W2B (I4/mcm): theory against experiment

### Lattice constant a
| source | value | notes |
|---|---|---|
| r2SCAN | 5.562 Å | calculated |
| LDA | 5.497 Å | calculated |
| PBEsol | 5.538 Å | calculated |
| PBE | 5.581 Å | calculated |
| expt. | 5.56 Å | tI12 |
| expt. | 5.568 Å | diffraction |
| expt. | 5.564 Å | tetragonal |
| expt. | 5.6 Å | tetragonal |

### Density
| source | value | notes |
|---|---|---|
| PBE | 16.86 g/cm³ | calculated |
| LDA | 17.63 g/cm³ | calculated |
| r²SCAN+rVV10 | 17.19 g/cm³ | calculated |
| r2SCAN | 17.09 g/cm³ | calculated |
| PBEsol | 17.27 g/cm³ | calculated |
| expt. | 17.13 g/cm³ | X-ray density |
| expt. | 17.09 g/cm³ | - |
| expt. | 17.14 g/cm³ | γ, tetragonal |

### Volume
| source | value | notes |
|---|---|---|
| LDA | 11.89 Å³/atom | calculated |
| HSE06 | 12.19 Å³/atom | calculated |
| MACE-MPA-0 (machine-learned potential) | 12.31 Å³/atom | calculated |
| r2SCAN | 12.26 Å³/atom | calculated |
| PET-OMat-S (machine-learned potential) | 12.43 Å³/atom | calculated |
| optB88-vdW | 12.43 Å³/atom | calculated |
| HSE12s | 12.13 Å³/atom | calculated |
| SCAN+rVV10 | 12.07 Å³/atom | calculated |
| PBE | 12.43 Å³/atom | calculated |
| r²SCAN+rVV10 | 12.19 Å³/atom | calculated |
| OFR2 | 12.2 Å³/atom | calculated |
| PET-OMAD-S (machine-learned potential) | 12.16 Å³/atom | calculated |
| HISS+SOC | 12.09 Å³/atom | calculated |
| PBEsol | 12.13 Å³/atom | calculated |
| expt. | 12.26 Å³/atom | diffraction |

### Band gap
| source | value | notes |
|---|---|---|
| optB88-vdW | 0.00 eV | calculated |
| r²SCAN-L | 0.00 eV | calculated |
| SCAN+rVV10 | 0.00 eV | calculated |
| HSE06 | 0.00 eV | calculated |
| BLYP | 0.00 eV | calculated |
| PBE | 0.00 eV | calculated |
| TM | 0.00 eV | calculated |
| LAK | 0.00 eV | calculated |
| r²SCAN+SOC | 0.00 eV | calculated |
| PBEsol | 0.00 eV | calculated |
| r2SCAN | 0.00 eV | calculated |
| LDA | 0.00 eV | calculated |
| WC | 0.00 eV | calculated |
| MS2 | 0.00 eV | calculated |
| expt. | 0 eV | a metal, no gap |

### Lattice constant c
| source | value | notes |
|---|---|---|
| PBEsol | 4.748 Å | calculated |
| LDA | 4.719 Å | calculated |
| PBE | 4.782 Å | calculated |
| r2SCAN | 4.761 Å | calculated |
| expt. | 4.74 Å | tetragonal |
| expt. | 4.744 Å | C16 |

### Debye temperature
| source | value | notes |
|---|---|---|
| r2SCAN | 452 K | calculated |
| expt. | 373 K | calorimetric, low-temperature specific heat |

### Formation energy
| source | value | notes |
|---|---|---|
| optB88-vdW | -0.231 eV/atom | calculated |
| PBE | -0.264 eV/atom | calculated |
| LDA | -0.302 eV/atom | calculated |
| r²SCAN+SOC | -0.26 eV/atom | calculated |
| r2SCAN | -0.266 eV/atom | calculated |
| r²SCAN+rVV10 | -0.275 eV/atom | calculated |
| SevenNet-l3i5 (machine-learned potential) | -0.3 eV/atom | calculated |
| TM | -0.317 eV/atom | calculated |
| SevenNet-0 (machine-learned potential) | -0.395 eV/atom | calculated |
| PET-OMat-S (machine-learned potential) | -0.248 eV/atom | calculated |
| RPA@r²SCAN | -0.269 eV/atom | calculated |
| HSE06 | -0.269 eV/atom | calculated |
| PBEsol | -0.302 eV/atom | calculated |
| PET-OMAD-S (machine-learned potential) | -0.3 eV/atom | calculated |
| expt. | -87 kJ/mol, or -0.301 eV/atom | formation enthalpy, single crystal |
| expt. | -65.3 kJ/mol, or -0.226 eV/atom | formation enthalpy, tetragonal C16 CuAl2-type, 298 K |
| expt. | -66.9 kJ/mol, or -0.231 eV/atom | formation enthalpy, tetragonal, 298 K |